Computed values

DFT-PBEsol run on Ag2La2Si3O10 (I4/mmm) (remark: doubtful: the cell is unstable against strain in DFT) finished: C11 = 314.6 GPa, C12 = 159.8 GPa, C13 = 114.5 GPa, C33 = 215.7 GPa, C44 = -65.46 GPa
DFT-PBE run on Ga5AlPSb5 (Cm) finished: mean distance d_avg of the 4 nearest atoms from the P site = 2.488 angstrom
LAK run on Pb8S7Se (P2/m), (001)-plane biaxial strain: +1.5%, cell clamped out of plane finished: calculated direct band gap = 1.058 eV
SevenNet-l3i5 (machine-learned potential) run on Pd5GaAs (P4/mmm), +0.5% uniaxial deformation along [110] finished: volume per atom = 15.9 A^3/atom
SevenNet-0 (machine-learned potential) run on Ta2NbN3 (P3), -0.8% uniaxial strain along [11-20] finished: volume per atom = 11.6 A^3/atom
DFT-PBEsol run on Co3PdSi4 (R3) finished: mean density of states in a window of roughly ±0.2 eV centred on EF = 0.425 states/eV per atom
DFT (LDA) run on Pb3ZrNb2O9 (Pm) finished: volume per atom = 13.3 A^3/atom
DFT-PBE run on InGaPAs (Cm), -3% biaxial strain in the (001) plane (remark: doubtful: the gap is so narrow that the bands may be inverted) finished: hole eff. mass (directional harmonic avg.) = 0.065 m_0
WC run on Cs2CuScBr6 (P4/mmm) finished: volume per atom = 30.3 A^3/atom
PET-OMAD-S (machine-learned potential) run on InGa3Al2As6 (P3m1), -0.5% biaxial strain in the (11-20) plane finished: volume per atom = 23.5 A^3/atom
DFT-PBEsol run on LiAgGa2S4 (I-42m) finished: volume per atom = 20.1 A^3/atom
DFT-PBEsol run on antifluorite Mg2Pb finished: K0 = 39 GPa [experiment: bulk modulus = 38.6 GPa]
DFT-PBE run on In2GaAlSb4 (Cm), +1.5% biaxial strain in the (001) plane finished: volume per atom = 33.8 A^3/atom
GLLB-SC run on SnGeSi2O8 (P1), uniaxial ε_[001] = +1.5%, ε⊥ = 0 (remark: doubtful: the differences between the cells may be largely numerical noise or rounding) finished: electron band mass = 0.83 m_0
DFT-HSE06 run on LaPtBi (F-43m), on the lattice of LuPtBi finished: calculated bandgap energy = 0.81 eV
DFT-PBEsol run on PbSnC2 (P-4m2) finished: K0 = 117 GPa
PET-MAD-S 1.6 (machine-learned potential) run on MoSiC2 (R3m), +1.2% biaxial strain in the (10-10) plane finished: E_strain = 3.932 meV atom⁻¹, average in-plane stress (σxx + σyy)/2 (tensile > 0) = 4.781 GPa
DFT-PBEsol run on AuGaSe2 (P3m1) finished: volume per atom = 25.3 A^3/atom
SevenNet-l3i5 (machine-learned potential) run on InGa2AlO6 (Cm) finished: Hill-averaged shear modulus GH = 43.17 GPa, Young's modulus (Voigt–Reuss–Hill average) = 117.4 GPa, Poisson's ratio (Hill) = 0.359, polycrystalline P-wave velocity = 6.027 km s⁻¹, S-wave velocity of the polycrystalline material = 2.824 km s⁻¹, Debye temperature (elastic) = 418.4 K
WC run on Hg4Sb (R-3m) finished: mean density of states in a window of roughly ±0.2 eV centred on EF = 0.371 states/eV per atom
GFN1-xTB (tight binding) run on SnSiGe2 (P3m1), +2% biaxial strain in the (0001) plane finished: E_strain = 7.486 meV atom⁻¹, average in-plane stress (σxx + σyy)/2 (tensile > 0) = 2.296 GPa
DFT-PBEsol run on CaLa2HfZn4 (R-3m) finished: volume per atom = 22.6 A^3/atom
SevenNet-l3i5 (machine-learned potential) run on TaZrTi2N4 (C2/m) finished: Hill-averaged shear modulus GH = 110.6 GPa, Young's modulus (Voigt–Reuss–Hill average) = 292.1 GPa, Poisson's ratio (Hill) = 0.321, polycrystalline P-wave velocity = 7.073 km s⁻¹, S-wave velocity of the polycrystalline material = 3.635 km s⁻¹, Debye temperature (elastic) = 553.3 K
GW (G0W0 from PBE) run on ZrSiO4 (F-43m) finished: calculated bandgap energy = 7.00 eV [experiment: ZrSiO4 (I41/amd): band gap = 7.1 eV (estimate from synchrotron-excited luminescence spectra)]